{"compound": "Li3AgLu4Se8", "space_group": "No. 164", "method": "DFT-r2SCAN", "volume per atom [A^3/atom]": 23}
{"compound": "In2CAt2", "space_group": "No. 164", "method": "HSE06+D3(BJ)", "theoretical bandgap [eV]": 0.0}
{"compound": "FeCu12In3", "space_group": "No. 123", "method": "DFT-PBEsol", "remark": "without LO-TO splitting", "ω_max(Γ) [1/cm]": 251}
{"compound": "AgSbS2", "space_group": "Pnma", "system": "at 3 GPa", "method": "DFT-HSE06", "theoretical smallest direct gap [eV]": 2.169, "median optical transition energy [eV]": 4.756, "experimental value": "AgSbS2 (miargyrite, monoclinic, Cc) at ambient pressure: band gap 1.72 eV (powder, diffuse reflectance spectroscopy)"}
{"compound": "Hf8Pd4As3P", "space_group": "No. 8", "method": "DFT-r2SCAN", "ρ [g/cm3]": 11.93, "mean nearest-neighbor separation [Å]": 2.620, "a-axis length [Å]": 10.76, "cell length b [Å]": 7.501, "unit cell dimension c [Å]": 7.759, "conventional unit-cell parameter β [deg]": 110.3}
{"compound": "Ta12NiRh3", "space_group": "Fm-3", "method": "DFT-PBEsol", "density of states within about 0.4 eV of the Fermi energy [states/eV per atom]": 0.751}
{"compound": "Sn3Te4", "space_group": "R-3m", "method": "rVV10", "density of states within about 0.2 eV of the Fermi energy [states/eV per atom]": 0.344}
{"compound": "C5H9NO3S", "space_group": "P1", "system": "at 3 GPa", "method": "HSE06+D3(BJ)", "lowest zone-center optical phonon frequency (negative if imaginary) [1/cm]": 89.57}
{"compound": "Na2ThAs2", "space_group": "No. 164", "system": "with the lattice vectors of Na2ThP2", "method": "DFT-r2SCAN", "incompressibility [GPa]": 66}
{"compound": "La12CoAuIn4", "space_group": "No. 189", "method": "DFT-HSE06", "formation energy from the elements [eV atom⁻¹]": -0.4}
{"compound": "Ba7Bi3N2", "space_group": "I4/mmm", "method": "DFT-PBEsol", "formation energy from the elements [eV atom⁻¹]": -0.9}
{"compound": "In7NAs3Sb3", "space_group": "No. 160", "method": "MACE-MPA-0 (machine-learned potential)", "formation energy from the elements [eV atom⁻¹]": 0.0}
{"compound": "Ti4O5", "space_group": "No. 87", "system": "(100) biaxial strain, ε = +1%", "method": "DFT-r2SCAN", "unit cell dimension c [Å]": 4.185, "ρ [g/cm3]": 4.940, "mean nearest-neighbor separation [Å]": 2.038, "min. O–1NN distance [Å]": 2.006, "d_max from O to its first coordination shell [Å]": 2.138, "strain perpendicular to the (100) plane [%]": -0.750, "experimental value": "unstrained Ti4O5 (tetragonal, I4/m): a = 6.632, c = 4.156 Å (phase stable below 720 C, X-ray diffraction)"}
{"compound": "Ti2ZrC", "space_group": "No. 194", "method": "DFT-HSE06", "remark": "without LO-TO splitting", "ω_max(Γ) [1/cm]": 630}
{"compound": "SnWO5", "space_group": "No. 5", "system": "under uniaxial strain of +3% in the [010] direction", "method": "DFT (LDA)", "theoretical bandgap [eV]": 2.2}
{"compound": "Fe2Te3O12", "space_group": "No. 14", "method": "DFT-HSE06", "remark": "not the ground state", "formation energy from the elements [eV atom⁻¹]": -1.0}